{"compound": "ordered GaTe₀.₇₅Se₀.₂₅", "space_group": "P3m1, No. 156", "method": "PET-OMAD-S+D3(BJ) (machine-learned potential)", "formation enthalpy [eV per atom]": -0.30}
{"compound": "MgBi₂TiO₆", "space_group": "R3̄, No. 148", "system": "+0.5% equibiaxial strain in (0001)", "method": "PBE", "computed smallest direct gap [eV]": 2.443}
{"compound": "TiCoCuAl", "space_group": "P4mm, No. 99", "system": "+1.6% (001) biaxial strain, out-of-plane dimension fixed", "method": "vdW-DF-cx", "D(E) averaged from about 0.2 eV below to about 0.2 eV above EF [states/eV per atom]": 0.733, "Fermi velocity averaged over the Fermi surface [10⁵ m/s]": 2.952}
{"compound": "Li₃TaO₄", "space_group": "Pmn2₁, No. 31", "method": "PBEsol", "computed smallest direct gap [eV]": 5.481, "lab value": "Li3TaO4 (alloy, Fm-3m): smallest direct gap 4.95 eV (diffuse reflectance)"}
{"compound": "2H-Ge", "method": "PBEsol", "average volume per atom [Å3/atom]": 22.8, "lab value": "Ge (Fd-3m): volume 22.64 Å³/atom (298 K, diffraction)"}
{"compound": "cubic BaZrO3", "space_group": "Pm-3m", "method": "LDA", "average volume per atom [Å3/atom]": 14.3, "lab value": "volume 14.73 Å³/atom (diffraction)"}
{"compound": "KLaTi₂O₆", "space_group": "P4/mmm, No. 123", "system": "-0.8% equibiaxial strain in (001)", "method": "PET-OMat-S (machine-learned potential)", "average volume per atom [Å3/atom]": 12.1}
{"compound": "Cd3Sn2MgO6", "space_group": "P4mm", "method": "rVV10", "unit cell dimension a [angstrom]": 4.138, "cell length c [angstrom]": 11.81, "mass density [g cm⁻³]": 5.708, "⟨dNN⟩ [angstrom]": 2.221}
{"compound": "Sn₅CdO₆", "space_group": "Pmm2, No. 25", "method": "SevenNet-0 (machine-learned potential)", "remark": "doubtful: it includes the strain energy of another functional's geometry", "formation enthalpy [eV per atom]": -1.25}
{"compound": "HfO2", "space_group": "P42/nmc", "system": "at 2 GPa", "method": "MACE-MPA-0+D3(BJ) (machine-learned potential)", "average volume per atom [Å3/atom]": 10.9, "lab value": "HfO2 (P21/c) at ambient pressure: volume 11.53 Å³/atom (diffraction)"}
{"compound": "Al2SSe2", "space_group": "P3m1", "system": "at 3 GPa", "method": "PBE+D3(BJ)", "unit cell dimension a [angstrom]": 3.548, "cell length c [angstrom]": 8.727, "mass density [g cm⁻³]": 4.257, "⟨dNN⟩ [angstrom]": 2.426}
{"compound": "Al3ScN4", "space_group": "P-43m", "system": "-0.8% uniaxial strain along [110]", "method": "PET-MAD-S 1.6+D3(BJ) (machine-learned potential)", "E_strained − E_unstrained [meV atom⁻¹]": 0.601, "axial stress under uniaxial loading (tensile positive) [GPa]": -2.102}
{"compound": "ScZn₂Se₃F", "space_group": "P6̄m2, No. 187", "method": "PBE", "computed band-gap energy [eV]": 0.94}
{"compound": "Ta₂WMoS₈", "space_group": "Pmm2, No. 25", "system": "-1% equibiaxial strain in (010)", "method": "PBE+D3(BJ)", "D(E) averaged from about 0.4 eV below to about 0.4 eV above EF [states/eV per atom]": 0.422}
{"compound": "wurtzite AlSb", "space_group": "P63mc", "method": "PET-OMat-S (machine-learned potential)", "lowest optical phonon frequency at Γ (imaginary shown as negative) [1/cm]": 50.12}
{"compound": "HfSnO₄", "space_group": "P2₁/c, No. 14", "system": "ε_[001] = +3%, uniaxial", "method": "PBE", "computed smallest direct gap [eV]": 2.595}